Computed values

Crystal	Space group	System	Method	Remark	Result	expt.
ordered ZnSe0.2Te0.8	Cm	uniaxial [001] strain of +1%	r2SCAN meta-GGA	-	volume 27.5 Å³ per atom	-
Mg4CaSr3O8	Pm	-	r2SCAN meta-GGA	-	mean electron effective mass 0.39 electron masses	-
NiCo2Ru	Cm	sheared by +0.75% between the [100] and [010] axes	BLYP	-	computed band gap 0.00 eV	-
Mo4Ta2Nb3	P-3m1	-	r2SCAN-L	doubtful	density of states within about 0.2 eV of the Fermi level 0.721 states/eV per atom	-
RhSrNaF6	P312	ε_biax = +2.4% in the (0001) plane	DFT (PBEsol)	-	volume 15.2 Å³ per atom	-
K3NaAg2SbBi	P1	-	HSE06 hybrid DFT	-	energy relative to the Pm order with 48% unlike pairs 0.452 meV/atom	-
Al2YLaO6	Pmma	Pmma chemical order, 33% hetero-pairs	DFT (PBEsol)	-	energy relative to the Imm2 order 1.413 meV/atom	-
cesium lead bromide (CsPbBr3)	P4/mbm	-	DD-RSH-CAM	-	computed band gap 3.21 eV	-
ZnGa2S4	P-3m1	at 2 GPa	r2SCAN+D3(BJ)	-	mean electron effective mass 0.25 electron masses	-
Nb8Mn	Fmmm	at 4 GPa	HSE06 hybrid DFT	-	density of states within about 0.2 eV of the Fermi level 0.906 states/eV per atom	-
NiB4	R-3m	ε_biax = +0.8% in the (0001) plane	DFT-LDA	-	volume 7.1 Å³ per atom	-
arsenic dioxide (AsO2)	Pmna	-	rev-vdW-DF2	-	volume 13.8 Å³ per atom	AsO2 (Pnma): volume = 13.63 Å³/atom (diffraction)